Simulation summary

Formula	Space group	Case	Theory	Remark	Result	experiment
Hf2Sn	Cmmm	+1% biaxial strain in the (100) plane	LDA	-	atomic volume 20.5 Å³ per atom	-
ordered Hg0.4Zn0.6Se0.4Te0.6	R3m	-	PET-MAD-S 1.6 (machine-learned potential)	-	ΔEf -0.48 eV/atom	-
TiRhCu2	P4/mmm	-	r²SCAN	-	a 3.614 Å; cell parameter along the c axis 3.997 Å; crystallographic density Dx 8.839 g/cm^3; average nearest-neighbour interatomic distance 2.555 Å	-
AlBAs2	P-4m2	-2% biaxial strain in the (100) plane	GGA-PBEsol	-	wavenumber of the lowest-lying optical phonon at the Brillouin zone centre (negative if imaginary) 63.57 cm-1; average lattice thermal conductivity at 300 K 32.53 W m⁻¹ K⁻¹; lattice thermal conductivity perpendicular to the c axis at 300 K 40.53 W m⁻¹ K⁻¹; c-axis phonon thermal conductivity κph at T = 300 K 16.54 W m⁻¹ K⁻¹; mean κ_lat of the monoisotopic crystal at T = 300 K 33.21 W m⁻¹ K⁻¹	-
Cs2SrOsO6	Fm-3m	-	HSE	-	theoretical smallest direct gap 2.309 eV	-
Ga8P4As3Sb	P3m1	on the lattice of In8P4As3Sb	r²SCAN	-	wavenumber of the lowest-lying optical phonon at the Brillouin zone centre (negative if imaginary) 30.48 cm-1	-
LaMn2AlGaC	P4mm	-	SevenNet-0 (machine-learned potential)	-	elastic modulus C44 57.56 GPa; Voigt-Reuss-Hill Poisson ratio ν_VRH 0.327; polycrystalline longitudinal elastic wave velocity vl 5.382 km s⁻¹; polycrystalline transverse sound velocity 2.728 km s⁻¹; θD from elastic constants 368.1 K	-
HfTiTaPd	P4mm	-	SevenNet-0 (machine-learned potential)	doubtful: it relaxed to a cell whose proportions differ from the given one's by over 8%	ΔEf -0.36 eV/atom	-
MoSSe	P2_1/m	-	r2SCAN+rVV10	without LO-TO splitting	highest phonon wavenumber at q = 0 (without LO–TO splitting) 453 cm-1	MoSSe (Janus 2H-type monolayer, P3m1): highest zone-centre phonon 441 cm⁻¹ (monolayer, 298 K, Raman)
Zn3TeO2	Cmc2_1	-	GGA-PBEsol	-	directionally averaged hole effective mass (harmonic mean) 0.694 m_0; Hill shear modulus 30.49 GPa; VRH Young's modulus 83.04 GPa; highest Gamma-point phonon wavenumber of the calculated cell 470.2 cm-1; mixing enthalpy with respect to P63mc ZnO and P63mc ZnTe 123.1 meV atom⁻¹; Voigt-Reuss-Hill Poisson ratio ν_VRH 0.362	-
BaZnAg3	I4mm	-	PET-OMat-S (machine-learned potential)	without LO-TO splitting	highest phonon wavenumber at q = 0 (without LO–TO splitting) 150 cm-1	-
CuAl	P2/m	-	GGA-PBEsol	doubtful: the cells may differ in a second way, such as a distortion that only some of them made, so their differences needn't come from the stated change	highest Gamma-point phonon wavenumber of the calculated cell 348.1 cm-1	-
CaLaIr	P3m1	-	GGA-PBEsol	-	wavenumber of the lowest-lying optical phonon at the Brillouin zone centre (negative if imaginary) 92.64 cm-1	-
Hf2Ru	P-3m1	-	PET-MAD-S 1.6 (machine-learned potential)	-	wavenumber of the lowest-lying optical phonon at the Brillouin zone centre (negative if imaginary) 92.81 cm-1	-
ordered Mg0.75Cd0.25S0.25Se0.25Te0.5	Cm	-	GGA-PBEsol	-	θD from elastic constants 204.0 K	-
ordered Ba0.5Sr0.5AuP	P-3m1	-	GGA-PBEsol	-	B0 69 GPa	-